Calculated properties

| Formula | Space group | Case | Theory | Cell volume per atom [A^3/atom] | expt. |
|---|---|---|---|---|---|
| Li2C2O4 (lithium oxalate) | P-1, triclinic | - | r²SCAN | 9.8 | - |
| cubic silicon diphosphide | - | without spin polarization | r²SCAN | 15.6 | SiP2 (Pa-3): volume = 15.36 Å³/atom (diffraction) |
| P2Se3 | Cm | - | vdW-DF3-opt2 | 24.7 | - |
| ZnCo2O3 | Cc | - | PBE+U | 12.3 | - |
| SrCaSe2 | R-3m | - | r²SCAN | 28.4 | - |
| NaCdMoF6 | P312, trigonal | - | r²SCAN | 14.4 | - |
| LiPbGaF6 | P-31c, trigonal | - | PBE | 14.2 | - |
| Rb2ReF6 | P-3m1 | - | r²SCAN | 16.5 | - |
| B2C | P4/mmm | - | HSE06 | 10.1 | - |
| CrMoF6 | R-3 | - | r²SCAN | 12.8 | - |
| HfPd6Tl | P-6m2, hexagonal | - | r²SCAN | 16.2 | - |
| B2O3 (boron trioxide) | C2, monoclinic | - | PBE | 28.5 | B2O3 (P3121): volume = 9.05 Å³/atom (diffraction) |
| Li5AsSe | R3m, rhombohedral | - | r2SCAN+rVV10 | 16.1 | - |
| K2AgCuF6 | P4/mbm, tetragonal | - | r²SCAN | 14.9 | - |
| La2Pt | I4/mcm, tetragonal | without spin polarization | r²SCAN | 29.6 | - |
| LiCu2TaSe4 | P-42m, tetragonal | - | r²SCAN | 25.0 | - |
| CsVBr3 | P63/mmc, hexagonal | - | PBE | 33.2 | volume = 31.36 Å³/atom (diffraction) |
| CeCuSe2 | P21/c, monoclinic | - | r²SCAN | 22.8 | volume = 22.62 Å³/atom (diffraction) |
| Tl2Sn3Te10 | I422, tetragonal | - | r²SCAN | 35.2 | - |
| Ti4Ta3Os7 | P4/mmm | - | PBE | 15.4 | - |
| AgBiSe2 (silver bismuth selenide) | P-3m1, trigonal | - | r2SCAN+rVV10 | 24.8 | AgBiSe2 (R-3m): volume = 24.77 Å³/atom (diffraction) |
| CeOF2 | Pna21, orthorhombic | - | r²SCAN | 13.1 | - |
| PCl4 | Cm | - | r2SCAN+D4 | 27.8 | - |
| Y2SiCl2 | R-3m, rhombohedral | - | r2SCAN+rVV10 | 26.1 | - |
| NaBiMn2O6 | R-3, rhombohedral | - | r²SCAN | 13.2 | - |
| Y3Mn2As2F7 | Imm2, orthorhombic | - | r2SCAN+U | 16.5 | - |
| NaMnTe2 | Pc, monoclinic | - | r2SCAN+rVV10 | 30.1 | - |
| Yb2AsI | R-3m, rhombohedral | - | r²SCAN | 29.0 | - |
| ordered Au2I2.5Br0.5 | P1, triclinic | - | r2SCAN+rVV10 | 33.8 | - |
| Ti2Cd5Zn2B2 | P-6m2 | - | r²SCAN | 16.2 | - |
| LiFeO(PO4) | Cmme, orthorhombic | - | r2SCAN+U | 10.7 | - |
| Co2RhSn3 | Cmmm | - | r²SCAN | 17.6 | - |